compound & space group & system & method & computed E$_g$^dir [eV] & experiment \\
\hline
VPO5 & C2/c & - & HSE03 & 2.135 & - \\
Ga2AlP2As & P3m1 & - & PBE+D3(BJ) & 1.250 & - \\
trigonal Ge$_2$O$_8$SiSn & P3 & at 15 gigapascals & HSE06@PBE & 5.077 & - \\
YSc2In2N5 & Imm2 & +2% biaxial strain in the (001) plane & DFT-HSE06 & 2.166 & - \\
WTe2 & - & sheet, -0.8% biaxial strain in its plane & LAK & 1.184 & - \\
ZrO2 & P42/nmc & - & HSE03 & 5.531 & ZrO2 (tetragonal, P42/nmc): smallest direct gap = 5.87 eV (film, nanostructure, 5 nm layers in Al2O3 nanolaminate, Al2O3 absorption subtracted, optical transmission and reflection) \\
stannite Cu2CdSiTe4 & I-42m & at 4 GPa & DFT-HSE06 & 1.445 & - \\
NaSbSeTe & - & two-dimensional crystal, uniaxial strain of -2.4% parallel to the shortest primitive vector & HSEsol & 0.431 & - \\
trigonal Al$_7$GaN$_8$ & P3m1 & (0001) in-plane biaxial strain of -2.25% & HSE06@PBE & 4.765 & - \\
trigonal Al$_5$GaN$_6$ & P31m & (11-20) in-plane biaxial strain of +1% & HSE06@PBE & 4.843 & - \\
monoclinic BaO$_6$SrTi$_2$ & Cm & - & rVV10 & 2.088 & BaO6SrTi2 (alloy, Pm-3m): smallest direct gap = 3.96 eV (film, optical transmittance) \\
tetragonal HfO$_4$Ti & I-4m2 & biaxially strained by +2.4% in the (001) plane, cell otherwise fixed & GW (G0W0 from PBE) & 4.036 & - \\
tetragonal CsF$_6$Rb$_2$Sc & I4/m & biaxially strained by +2.4% in the (110) plane, cell otherwise fixed & LAK & 6.516 & - \\
tetragonal F$_8$Na$_3$Pa & I4/mmm & ε = +2.4% along [001], all other strain components zero & r2SCANh & 6.040 & - \\
SnSiO4 & C2 & - & PBEsol+D3 & 2.704 & - \\
sphalerite (SZn) & - & +1.6% [111] uniaxial strain & GW (G0W0 from PBE) & 3.248 & unstrained SZn (sphalerite, F-43m): band gap = 3.6 eV \\